Simulation summary

When tetragonal CaNb2O6 (P4/mmm, No. 123) is calculated with SevenNet-l3i5 (machine-learned potential) (remark: without LO-TO splitting), the top zone-centre optical mode is 838 cm⁻¹. Measurements on CaNb2O6 (Pbcn) find a highest zone-centre phonon of 904 cm⁻¹ (powder, FT-Raman at room temperature).